Simulation summary

Calculations on ordered Cs0.2Li0.8F (F-43m, No. 216) with HSE06 yield a calculated energy band gap of 8.0 eV.

Calculations on CsTlTi2O5 (Cm, No. 8) with DD-r2SCANH with spin-orbit coupling yield a calculated energy band gap of 4.9 eV.

Calculations on NaHSe (Cc, No. 9) with DD-r2SCANH with spin-orbit coupling yield a calculated energy band gap of 5.3 eV.

Calculations on BeVAsO6 (P1, No. 1) with HSE06 yield a calculated energy band gap of 4.2 eV.

Calculations on Cu2O(SO4) (Fddd) with r2SCANh yield a calculated energy band gap of 2.9 eV.

Calculations on RbAgS (Pnma, No. 62) with HSE06 yield a calculated energy band gap of 3.2 eV.

Calculations on Cs3As2Br3F6 (P321, No. 150) with HSE06 yield a calculated energy band gap of 4.1 eV.

Calculations on SrAg2As2 (I4/mmm, No. 139) with r²SCAN yield a calculated energy band gap of 0.0 eV.

With HSE06, we obtain for ordered Ba0.5Sr0.5I2 (P2/m, No. 10) a calculated energy band gap of 4.4 eV.

Calculations on K3Cu3As2 (R-3m, No. 166) with PBE yield a calculated energy band gap of 1.3 eV.

Calculations on LiPbF3 (Cmcm, No. 63) with r2SCAN+rVV10 yield a calculated energy band gap of 4.5 eV.

With r2SCAN+rVV10, we obtain for Cs2PaTaTe6 (Fm-3m) a calculated energy band gap of 0.0 eV.

Calculations on BaAl2S4 (Ama2, No. 40) with HSE06 yield a calculated energy band gap of 4.7 eV. In the lab, BaAl2S4 (cubic, Pa-3) shows a band gap of 4.1 eV.

Calculations on double perovskite Ca2ScSbO6 with HSE06 yield a calculated energy band gap of 5.8 eV.

Calculations on RbLaHf2O6 (P4/mmm, No. 123) with an optimally tuned hybrid with spin-orbit coupling yield a calculated energy band gap of 5.7 eV.

With HSE06, we obtain for Rb2PbO3 (Cmc2_1, No. 36) a calculated energy band gap of 2.8 eV.

With DD-r2SCANH, we obtain for B2O3 (R3) a calculated energy band gap of 12.2 eV. Measurements on B2O3 (α, hexagonal, P3121) find a band gap of 9.0 eV.

With HSE06, we obtain for LiCa2AuO4 (P4/mmm, No. 123) a calculated energy band gap of 3.2 eV.

Calculations on KAgPdF6 (P3m1, No. 156) with DD-r2SCANH with spin-orbit coupling yield a calculated energy band gap of 4.7 eV.

With HSE06, we obtain for ilmenite-type LiNbO3 a calculated energy band gap of 5.6 eV. In experiments on LiNbO3 (trigonal, R3c), the band gap is 4.0 eV.

With HSE06, we obtain for NaSc(CO3)2 (R-3, No. 148) a calculated energy band gap of 6.0 eV.

Calculations on SrAg4As2 (R-3m, No. 166) with HSE06 yield a calculated energy band gap of 0.0 eV.

With HSE06, we obtain for RbAuF2 (I4/mcm, No. 140) a calculated energy band gap of 3.1 eV.

Calculations on Ga6P7H3 (R3, No. 146) with HSE06 yield a calculated energy band gap of 2.4 eV.

With r2SCAN+rVV10, we obtain for BaHI (P4/nmm) a calculated energy band gap of 3.0 eV.

With r2SCAN+rVV10, we obtain for Ag4Cr5S10 (C2/m, No. 12) a calculated energy band gap of 0.0 eV.

With HSE06, we obtain for RbAgHgTe2 (I-4m2, No. 119) a calculated energy band gap of 0.9 eV.

Calculations on Ar2K3F3 (I4/mmm, No. 139) with HSE06 yield a calculated energy band gap of 7.0 eV.

Calculations on TlCuSe (P4/nmm, No. 129) with HSEsol yield a calculated energy band gap of 0.5 eV. When TlCuSe (P4/nmm) is measured, the band gap is 0.56 eV (polycrystal, doped, Arrhenius fit of Hall carrier density).

With HSE06+D3, we obtain for LaBiOSe2 (R-3m, No. 166) a calculated energy band gap of 1.5 eV.

With HSE06, we obtain for Tl(PF6)Ar2 (P-3m1) a calculated energy band gap of 7.6 eV.

Calculations on Rb2GeCl4 (I4/mmm, No. 139) with HSE06 yield a calculated energy band gap of 2.1 eV.